DFT results

BaIBr (barium bromoiodide) in Pnma, #62 by r²SCAN+rVV10 → V/N 37 A^3/atom
C15 KBi2 by r²SCAN+rVV10 → spin polarization P of the electric current (P < 0 for minority spin) 0.00 %, Fermi velocity (RMS average) 12.58 10⁵ m/s, smallest principal plasma frequency 6.82 eV, resistivity–mean free path product 13.9 10⁻¹⁶ Ω m², best-axis resistivity scaling figure of merit ρ0 × λ 13.9 10⁻¹⁶ Ω m², ρλ figure of merit along the least favorable axis 13.9 10⁻¹⁶ Ω m²
CaLa2In3 in P-3m1 by r²SCAN with the coupling to phonons → Sommerfeld constant from r2SCAN with any spin-orbit coupling correction included 14.18 mJ/(mol K²)
ilmenite-type ZnSnO3 in R-3 by DFT (r2SCAN) → theoretical lowest direct bandgap 2.27 eV [experiment: band gap 3.7 eV (powder, optical absorption)]
BeO in Fm-3m by DFT (r2SCAN) → bulk modulus K 261 GPa [experiment: BeO (P63mc): bulk modulus 224.4 GPa]
ScGaO3 in C2/m, #12 by r²SCAN0 → theoretical lowest direct bandgap 6.60 eV, theoretical electronic band gap Eg with SOC included 6.60 eV, crystal density 4.66 g/cm3, energy relative to competing phases -4 meV/atom
Sr2NbO4 in I4/mmm, #139 by r²SCAN+rVV10 → theoretical band gap Eg 0.0 eV
PrGeO in R-3m by DFT (r2SCAN) → bulk modulus K 91 GPa
Ho3N2 in P-3m1, #164 by DFT (r2SCAN) → crystal density 9.75 g/cm3, energy relative to competing phases 28 meV/atom, density of states at the Fermi level 0.27 per eV per atom
Na2HfWO6 in R-3, #148 by DFT (r2SCAN) → E_f -2.7 eV per atom
NbO(AsO4) in P4/nmm by hybrid DFT (HSE06) → theoretical band gap Eg 5.1 eV
Pd5Te in C2/m, #12, (0 0 1)-oriented surface by r²SCAN+rVV10 → surface energy σ 1.5 J/m²
CaTiPd6 in P4/mmm, #123 by phonons alone in r²SCAN, at 300 K → electron mean free path λ at room temperature (r2SCAN, with any SOC correction) 8.7 nm, resistivity due to phonon scattering at room temperature, calculated with the r2SCAN functional and any correction for spin-orbit interaction 24.74 uOhm cm
GeNb2O6 in C2/c, #15 by hybrid DFT (HSE06) → E_f -2.4 eV per atom
La2SeF4 in R-3m by HSE06+D3 → theoretical band gap Eg 4.3 eV
Ba2CuScO4 in P4/mmm by r²SCAN+U → relative weight of four-phonon processes in the scattering of heat-conducting phonons at room temperature (r2SCAN+U Boltzmann transport) 13.0 %